First-principles data

According to MACE-MPA-0 (machine-learned potential), tetragonal Ge3 Ru6 Si1 W2 in No. 107 has a volume of 13.9 Å3/atom. At the hybrid DFT (HSE06) level, trigonal C9 Si7 in No. 156 shows a calculated E$_{gap}$ of 0.00 eV. At the DFT (r2SCAN) level, hexagonal Ga4 Pd2 Sc3 in No. 174 shows a density of 6.668 g/cc, an average nearest-neighbour interatomic distance of 2.664 angstrom, a unit-cell parameter a of 7.147 angstrom, a c lattice constant of 3.527 angstrom and an avg. 1NN shell distance (Ga site) of 2.696 angstrom. According to DFT (r2SCAN), SmAg2Zn in C2/c has a volume of 21.4 Å3/atom. At the DFT-LDA level, C22H19NOSe in P1 shows a calculated E$_{gap}$ of 1.94 eV. According to DFT (r2SCAN), cubic Rh7 Ti1 in No. 225 (remark: doubtful: the k-mesh, or the interpolation on it, may be too coarse) has a DOS near E$_F$ (about ±0.2 eV) of 0.838 states/eV per atom. At the SevenNet-0 (machine-learned potential) level, double perovskite tricalcium tungstate ((100) biaxial strain, ε = +1%) shows a volume of 13.5 Å3/atom. In the lab, unstrained Ca3WO6 (P21/c) shows a volume of 12.91 Å³/atom (diffraction). At the AK13 level, monoclinic Ga5 In1 Se3 Te3 in No. 8 (at 0.5 gigapascals) shows a calculated E$_{gap}$ of 1.72 eV.